Computed values

At the PBEsol level, MnCo2 in P-3m1 shows a ρ of 9.583 g/cm^3, an avg. NN distance rNN of 2.401 Å, a unit-cell edge length a of 2.413 Å, a c-axis lattice parameter of 5.937 Å and an average nearest-neighbor distance at the 12-coordinate Mn site of 2.407 Å.
At the r2SCAN+D3(BJ) level, orthorhombic B2NP in Amm2, orthorhombic shows a ρ of 2.207 g/cm^3, an avg. NN distance rNN of 1.577 Å, a unit-cell edge length a of 7.053 Å, a b-axis length of 2.831 Å, a c-axis lattice parameter of 15.06 Å and an average nearest-neighbor distance at the 3-coordinate P site of 1.785 Å.
According to PBEsol, tetragonal ordered HgS0.8Se0.2 in I-4m2, tetragonal has a ρ of 7.691 g/cm^3, an avg. NN distance rNN of 2.561 Å, a unit-cell edge length a of 4.202 Å and an average nearest-neighbor distance at the 4-coordinate Hg site of 2.570 Å.
According to PBEsol, Mn2Fe3Ni3 in Pmm2 (remark: doubtful) has a ρ of 8.932 g/cm^3, an avg. NN distance rNN of 2.426 Å, a unit-cell edge length a of 2.450 Å, a b-axis length of 7.956 Å, a c-axis lattice parameter of 4.325 Å and an average nearest-neighbor distance at the 12-coordinate Ni site of 2.467 Å.
Experiment gives unstrained PdSe2 (distorted pyrite-type orthorhombic, Pbca) a density of 6.77 g/cm³. At the r2SCAN level, PdSe2 in Pa-3 (-0.75% biaxial strain in the (110) plane) shows a ρ of 7.276 g/cm^3, an avg. NN distance rNN of 2.461 Å, a minimum distance from Pd to its nearest neighbors of 2.595 Å, a longest center-to-vertex distance in the Pd coordination polyhedron of 2.636 Å and an out-of-plane strain normal to (110) of 0.997 %.
At the r2SCAN level, trigonal In2AlP3 in P3m1, trigonal shows a ρ of 4.050 g/cm^3, an avg. NN distance rNN of 2.455 Å, a unit-cell edge length a of 4.070 Å, a c-axis lattice parameter of 9.991 Å and an average nearest-neighbor distance at the 4-coordinate P site of 2.495 Å.
In the lab, unstrained Cu3N (anti-ReO3, Pm-3m) shows a density of 6.1 g/cm³. At the PBEsol level, cubic Cu3N in Pm-3m, cubic (under uniaxial strain of -2.4% in the [001] direction) shows a ρ of 6.360 g/cm^3, an avg. NN distance rNN of 1.874 Å, a minimum distance from N to its nearest neighbors of 1.847 Å, a longest center-to-vertex distance in the N coordination polyhedron of 1.901 Å and an average lateral strain of 0.445 %.
At the r2SCAN level, monoclinic La3AlO6 in Pm, monoclinic shows a ρ of 6.105 g/cm^3, an avg. NN distance rNN of 2.110 Å, a unit-cell edge length a of 6.227 Å, a b-axis length of 3.860 Å, a c-axis lattice parameter of 6.227 Å and an angle β between the conventional lattice vectors a and c of 101.2 °.
When CuScO2 (P63/mmc) is measured, a = 3.215, c = 11.386 Å (290 K, diffraction). At the PBEsol level, hexagonal delafossite CuScO2 shows a ρ of 4.635 g/cm^3, an avg. NN distance rNN of 1.898 Å, a unit-cell edge length a of 3.199 Å, a c-axis lattice parameter of 11.36 Å and an average nearest-neighbor distance at the 6-coordinate Sc site of 2.106 Å.
When Na2TeO4 (orthorhombic, Pbcn) is measured, the density is 4.28 g/cm³ (measured density). At the PBE level, Na2TeO4 in Fddd shows a ρ of 3.474 g/cm^3, an avg. NN distance rNN of 1.991 Å, a unit-cell edge length a of 6.483 Å, a b-axis length of 10.82 Å, a c-axis lattice parameter of 12.95 Å and an average nearest-neighbor distance at the 4-coordinate Te site of 1.848 Å.
According to PBE, trigonal Mo3PdPt2Si3 in P3m1, trigonal has a ρ of 9.106 g/cm^3, an avg. NN distance rNN of 2.474 Å, a unit-cell edge length a of 4.090 Å, a c-axis lattice parameter of 10.93 Å and an average nearest-neighbor distance at the 8-coordinate Pd site of 2.675 Å.
Experimentally, CuZn (zhanghengite, Pm-3m) has a density of 8.32 g/cm³ (calculated from X-ray cell). At the PBEsol level, tetragonal CuZn in P4/mmm, tetragonal shows a ρ of 8.656 g/cm^3, an avg. NN distance rNN of 2.550 Å, a unit-cell edge length a of 2.713 Å, a c-axis lattice parameter of 3.361 Å and a min. NN distance for Cu of 2.550 Å.
When CuAlO2 (delafossite, R-3m) is measured, the density is 5.06 g/cm³. At the PBE+D3(BJ) level, CuAlO2 in P4/mmm shows a ρ of 4.848 g/cm^3, an avg. NN distance rNN of 1.958 Å, a unit-cell edge length a of 3.610 Å, a c-axis lattice parameter of 3.221 Å and an average nearest-neighbor distance at the 8-coordinate Cu site of 2.419 Å.
Experimentally, Ag (Fm-3m) has a density of 10490 kg/m³ (>99% pure). At the PBE level, Ag in Im-3m shows a ρ of 9.955 g/cm^3, an avg. NN distance rNN of 2.859 Å, a unit-cell edge length a of 3.302 Å and an average nearest-neighbor distance at the 8-coordinate Ag site of 2.859 Å.
At the PBEsol level, SnCu3O4 in P3m1 shows a ρ of 6.207 g/cm^3, an avg. NN distance rNN of 1.973 Å, a unit-cell edge length a of 3.271 Å, a c-axis lattice parameter of 10.78 Å and an average nearest-neighbor distance at the 4-coordinate Cu site of 1.982 Å.
At the PBE level, orthorhombic HfVAsP in Imm2, orthorhombic shows a ρ of 8.244 g/cm^3, an avg. NN distance rNN of 2.533 Å, a unit-cell edge length a of 3.299 Å, a b-axis length of 3.445 Å, a c-axis lattice parameter of 11.88 Å and an average nearest-neighbor distance at the 6-coordinate Hf site of 2.672 Å.